First-principles data

rev-vdW-DF2 predicts that trigonal B<sub>3</sub>Ga<sub>3</sub>N<sub>4</sub>Sb<sub>2</sub> [P3m1] has a formation enthalpy of 0.37 eV atom⁻¹. r2SCAN meta-GGA predicts that Hf2ZrSe6 [Immm] (remark: doubtful: it includes the strain energy of another functional's geometry) has a formation enthalpy of -1.13 eV atom⁻¹. PW91 predicts that monoclinic AsIn<sub>3</sub>NP [Pm] has a formation enthalpy of -0.06 eV atom⁻¹. PBE+D3(BJ) predicts that trigonal AlBP<sub>2</sub> [P3m1] has a formation enthalpy of -0.01 eV atom⁻¹. PET-OMat-S (machine-learned potential) predicts that orthorhombic CoHfSi<sub>2</sub> [Pmmm] has a formation enthalpy of -0.37 eV atom⁻¹. Measurements on TiAl (P4/mmm) find a formation enthalpy of -72.7 kJ/mol. DFT (PBE) gives B2 TiAl [Pm-3m] a formation enthalpy of -0.28 eV atom⁻¹. AM05 predicts that tetragonal Ga<sub>8</sub>Hf [I4/mmm] (remark: doubtful: it includes the strain energy of another functional's geometry) has a formation enthalpy of -0.07 eV atom⁻¹. r2SCAN+rVV10 gives trigonal Bi<sub>3</sub>GeSbSe<sub>7</sub> [P3m1] (remark: doubtful: it includes the strain energy of another functional's geometry) a formation enthalpy of -0.36 eV atom⁻¹. PET-OMat-S+D3(BJ) (machine-learned potential) predicts that rhombohedral BiSbSe<sub>2</sub>Te [R3m] has a formation enthalpy of -0.25 eV atom⁻¹. DFT (PBE) predicts that rhombohedral CGeSi<sub>2</sub> [R3m] has a formation enthalpy of 0.37 eV atom⁻¹. PBE+D3 gives trigonal BiCl<sub>6</sub>CuRb<sub>2</sub> [P-3m1] (remark: doubtful: it includes the strain energy of another functional's geometry) a formation enthalpy of -1.40 eV atom⁻¹. MACE-MPA-0 (machine-learned potential) predicts that SrCaO2 [P4/mmm] has a formation enthalpy of -2.93 eV atom⁻¹. MACE-MPA-0 (machine-learned potential) gives monoclinic AuNi<sub>3</sub>Sn<sub>4</sub> [C2/m] a formation enthalpy of -0.22 eV atom⁻¹. DFT (PBEsol) predicts that rhombohedral Ga<sub>3</sub>InO<sub>6</sub> [R-3] (R-3 atomic arrangement with 50% mixed pairs) has a formation enthalpy of -1.85 eV atom⁻¹. r2SCAN+SOC gives tetragonal AlN<sub>4</sub>Sc<sub>2</sub>Y [I4/mmm] (remark: doubtful: it includes the strain energy of another functional's geometry) a formation enthalpy of -1.76 eV atom⁻¹. DFT (PBEsol) gives a sheet of GaSe a formation enthalpy of -0.55 eV atom⁻¹.